DFT results

PW91 predicts that trigonal Al3Ru2Ni (space group P-3m1, No. 164) has a theoretical energy gap of 0.00 eV.
WC gives a sheet of β-PbO (space group Pbcm) (2 layers) a theoretical energy gap of 2.34 eV. Measurements on bulk PbO (Pbcm) find a band gap of 2.7 eV (at an unstated temperature).
DFT-PBE gives the (10-10) surface of ZrSiC2 (space group P63mc) (5.9 Å film) a theoretical energy gap of 0.82 eV.
HSE06@PBE gives a 2D sheet of rhombohedral ZrHf2Se6 (space group R-3, No. 148) (1 layer thick) a theoretical energy gap of 1.29 eV.
PBEsol+D3(BJ) gives a 2D sheet of trigonal SnSeTe (space group P3m1, No. 156) (2 layers thick) a theoretical energy gap of 0.00 eV.
DFT-PBEsol predicts that the (0001) surface of CoTiO3 (space group R-3) (13.8 Å film) has a theoretical energy gap of 0.00 eV. As measured, bulk CoTiO3 (R-3) has a band gap of 2.25 eV.
DFT (LDA) predicts that the (11-20) surface of rhombohedral ordered Cd0.2Hg0.8Te (space group R3m, No. 160) (d_slab = 9.2 Å) has a theoretical energy gap of 0.85 eV. Experimentally, bulk Cd0.2Hg0.8Te (alloy, F-43m) has a band gap of 0.15 eV (295 K, standard empirical value).
DFT-HSE06 predicts that the (001) surface of rocksalt potassium hydride (d_slab = 5.6 Å) (remark: doubtful: the cell, or its vacuum, may be too small for this result) has a theoretical energy gap of 3.77 eV.
DFT (LDA) gives orthorhombic ordered Sc0.6In0.4N (space group Immm, No. 71) a theoretical energy gap of 1.04 eV.
DFT-HSE06 gives trigonal Cd4Mg2SSe5 (space group P3m1, No. 156) a theoretical energy gap of 1.89 eV.
DFT-PBE gives the (110) surface of L1₀-ordered AgAu (d_slab = 6.2 Å) a theoretical energy gap of 0.00 eV.
PW91 gives MnZnPd2 (space group Pmmm) a theoretical energy gap of 0.00 eV.